DFT results

Task: estimate the optB86b-vdW result for sperrylite (PtAs2).
Answer: speed of sound for longitudinal waves 4.98 km/s, shear sound velocity 2.89 km/s and Debye temperature TD 360 K
In the lab, PtAs2 (Pa-3) shows a Debye temperature of 325 K (approximate).

Q: What does r2SCAN0 give for Cs5P5Se12 (space group No. 81) (geometry optimized at the r²SCAN+rVV10 level)?
A: The theoretical smallest direct gap is 3.26 eV.
In experiments on Cs5P5Se12 (P-4), the optical gap is 2.17 eV (approximate, absorption edge).

Task: estimate the DFT (LDA) result for Cs2CdGe3Se8 (space group No. 19).
Answer: lattice constant a 7.562 Å, unit cell dimension b 12.070 Å and lattice parameter c 17.496 Å
When it is measured, a = 7.705, b = 12.682, c = 17.821 Å (293 K, diffraction, on the paper's own axes).

Q: What does optB86b-vdW give for HoCoO3 (space group No. 62) (remark: 4f levels left out)?
A: The theoretical smallest direct gap is 0.41 eV.